First-principles data

Within DFT (PBE), V2Mo4Co7 (R-3m) is found to have a volume per atom of 12.4 Å^3/atom. When unstrained TiO2 (P42/mnm) is measured, the volume is 10.41 Å³/atom (diffraction). Within PET-OMAD-S+D3(BJ) (machine-learned potential), TiO2 (P3_121) (biaxially strained by +1% in the (0001) plane) is found to have a volume per atom of 17.3 Å^3/atom.